We ran PBE+D3(BJ) on hexagonal Mo3S8Ta [P-6m2] and found that its V/N is 17.7 Å3/atom.

When tetragonal PtSe [P42/mmc] is calculated with r²SCAN+rVV10, the V/N is 21.4 Å3/atom.

We ran r2SCAN on orthorhombic AlIn4P2Sb3 [Imm2] and found that its V/N is 29.9 Å3/atom.

In experiments on TaCo2 (Fd-3m), the volume is 12.59 Å³/atom (diffraction). We ran SevenNet-0 (machine-learned potential) on TaCo2 [Fd-3m] and found that its V/N is 12.7 Å3/atom.

We ran PBE on orthorhombic HfO4V [Cmmm] (+1.5% [001] uniaxial strain) and found that its V/N is 11.5 Å3/atom.

We ran MACE-MPA-0 (machine-learned potential) on tetragonal Br6Cs2CuIn [I4/mmm] and found that its V/N is 35.4 Å3/atom.

When AgIn2 (I4/mcm) is measured, the volume is 22.17 Å³/atom (diffraction). When rhombohedral AgIn2 [R3m] is calculated with SevenNet-0 (machine-learned potential), the V/N is 23.6 Å3/atom.

When tetragonal Cl2S4Sc2V [I4/mmm] is calculated with LDA, the V/N is 26.4 Å3/atom.